Computed values

## MgZnO2 (magnesium zinc oxide) (#164), uniaxial strain ∥ [11-20]: -2.4%
r2SCAN+D3(BJ)-ATM results
volume: 9.3 Å³ per atom

## Rb2S3 (rubidium sulfide) (#36)
GLLB-SC results
calculated smallest direct gap: 2.878 eV

## matlockite PbFCl
LDA results
elastic constant C33: 86.65 GPa
elastic constant C44: 22.92 GPa
Poisson's ratio (Hill average): 0.343
longitudinal speed of sound in a polycrystal: 3.617 km/s
transverse speed of sound in a polycrystal: 1.770 km/s
elastic Debye temperature: 221.8 K

## MoWO6 (molybdenum tungsten oxide) (#123), (001)-plane biaxial strain: +0.5%
HSE06@PBE results
calculated band gap: 1.76 eV

## delta′-NbN (P63/mmc), +1.6% uniaxial strain along [1-100], other dimensions held
GGA-PBEsol results
density of states within about 0.2 eV of the Fermi level: 0.318 states/eV per atom
mean Fermi velocity: 4.089 10⁵ m/s
energy relative to the unstrained cell: 3.699 meV/atom
uniaxial stress, positive in tension: 7.439 GPa

## Hf4Al2CN (#164)
PET-MAD-S 1.6 (machine-learned potential) results
volume: 16.0 Å³ per atom

## WTi3O8 (tungsten titanium oxide) (#10)
GGA-PBEsol results
shortest distance from Ti to its first shell of neighbours: 1.906 Å
longest distance from Ti to its first shell of neighbours: 2.006 Å

## karelianite (V2O3)
GGA-PBE results
volume: 9.9 Å³ per atom
measured: volume 9.86 Å³/atom (diffraction)

## tetragonal SrSi2
GGA-PBE results
transverse speed of sound in a polycrystal: 3.286 km/s
elastic Debye temperature: 381.2 K
measured: SrSi2 (P4332): Debye temperature 380 K (polycrystal, from elastic constants, quoted from Hashimoto et al.)

## Sn4S7Se (Pm), -1.5% uniaxial strain along [100]
SevenNet-l3i5+D3(BJ) (machine-learned potential) results
energy relative to the unstrained cell: 1.554 meV/atom
uniaxial stress, positive in tension: -1.430 GPa

## CuAu-ordered Ga2AsSb (#115)
LDA results
energy of formation: -0.20 eV per atom

## o-HfO2 (#29), (001)-plane biaxial strain: +2%
GGA-PBEsol results
volume: 11.2 Å³ per atom
measured: unstrained HfO2 (P21/c): volume 11.53 Å³/atom (diffraction)